Crystal	Symmetry	System	Method	Result	measured
monoclinic Al3Ga2AsSb4	Cm	-	DFT-HSE06	theoretical smallest direct gap 1.152 eV	-
WSe2	P-6m2	-	DD-r2SCANH	theoretical smallest direct gap 2.162 eV	WSe2 (P63/mmc): smallest direct gap 1.69 eV (0 K, reflectance of the A exciton)
Rb2K2Zn2SnSi	Amm2	-	SCAN0	theoretical smallest direct gap 1.698 eV	-
B-type yttrium oxide	-	at 10 GPa	GLLB-SC	theoretical smallest direct gap 7.646 eV	Y2O3 (cubic, Ia-3) at ambient pressure: band gap 5.6 eV
monoclinic Ti3Sr2O8	C2/m	-	DFT-HSE06	theoretical smallest direct gap 4.693 eV	-
cubic SnCd6O8	Fm-3m	at 2 GPa	HSE12s	theoretical smallest direct gap 1.792 eV	-
K2NiF4-type barium orthostannate	-	shear strain of +4.5% between the [110] and [001] directions	DFT-HSE06	theoretical smallest direct gap 4.769 eV; energy relative to the unstrained cell 4.813 meV/atom; shear stress 2.102 GPa	-
trigonal HfSn3S3Se5	P3m1	-	DFT (LDA)	theoretical smallest direct gap 0.927 eV	-
trigonal GaLaN2	P3121	uniaxial strain ε = -3.6% along [0001]	DFT-HSE06	theoretical smallest direct gap 4.045 eV; hole mass (harmonic mean over directions) 1.284 m_e; energy relative to the unstrained cell 11.75 meV/atom; uniaxial stress, positive in tension -6.874 GPa	-
rhombohedral Al6BAs7	R3m	-	DFT-r2SCAN	theoretical smallest direct gap 0.615 eV	-
C4H8N2O3	P21	at 3 GPa	HSE06+D3	theoretical smallest direct gap 6.186 eV	-
orthorhombic AgLuBaS3	Cmcm	-1% biaxial strain parallel to (001)	DFT-HSE06	theoretical smallest direct gap 2.784 eV	-
orthorhombic AlSeCl	Pmmn	at 2 GPa	DD-r2SCANH	theoretical smallest direct gap 2.851 eV	-
monoclinic GaInZn2MgO6	Pm	+0.5% biaxial strain parallel to (001)	DFT-r2SCAN	theoretical smallest direct gap 1.364 eV	-
AsSbSeTe2	R3m	-	HSE06+D3(BJ)	theoretical smallest direct gap 0.303 eV	-
monoclinic C14H8S2	P21/c	keeping the C14H8Se2 lattice	DD-r2SCANH	theoretical smallest direct gap 4.701 eV	unstrained C14H8S2 (P21/c): optical gap 3.25 eV (powder, absorption edge in diffuse reflectance)
monoclinic zinc tungstate	-	uniaxial strain ε = -1% along [001]	DFT-r2SCAN	theoretical smallest direct gap 3.285 eV	-
tetragonal strontium peroxide (SrO2)	I4/mmm	-	DFT-r2SCAN	theoretical smallest direct gap 3.483 eV	-
trigonal Sn3TiSSe7	P3m1	at 4 GPa	HSE06+D3(BJ)	theoretical smallest direct gap 0.772 eV	-
tetragonal copper aluminum disulfide (CuAlS2)	P42/m	keeping the CuAlSe2 lattice	DFT-HSE06	theoretical smallest direct gap 4.461 eV; hole mass (harmonic mean over directions) 1.556 m_e	unstrained CuAlS2 (I-42d): band gap 3.5 eV (optical absorption and thermoreflectance), hole mass 1.1 m_e (single crystal, heavy holes, topmost valence band V1, from exciton translation mass 1.0-1.3, exciton reflectivity analysis)
monoclinic arsenic pentachloride (AsCl5)	C2/m	at 1 GPa	rev-vdW-DF2	theoretical smallest direct gap 0.939 eV	-
monoclinic FeKSe2	C2/c	+0.75% biaxial strain parallel to (001)	DFT-HSE06	theoretical smallest direct gap 2.231 eV; largest spin moment on one atom 3.626 μB	unstrained FeKSe2 (C2/c): ordered moment 3 μB (powder, for Fe, neutron diffraction)
hexagonal WLiRbO4	P63	-	DFT-r2SCAN	theoretical smallest direct gap 5.358 eV	-
cubic Bi3Ba4LiO12	Im-3m	-	DFT-HSE06	theoretical smallest direct gap 2.061 eV; median energy of the optical transitions 9.019 eV	-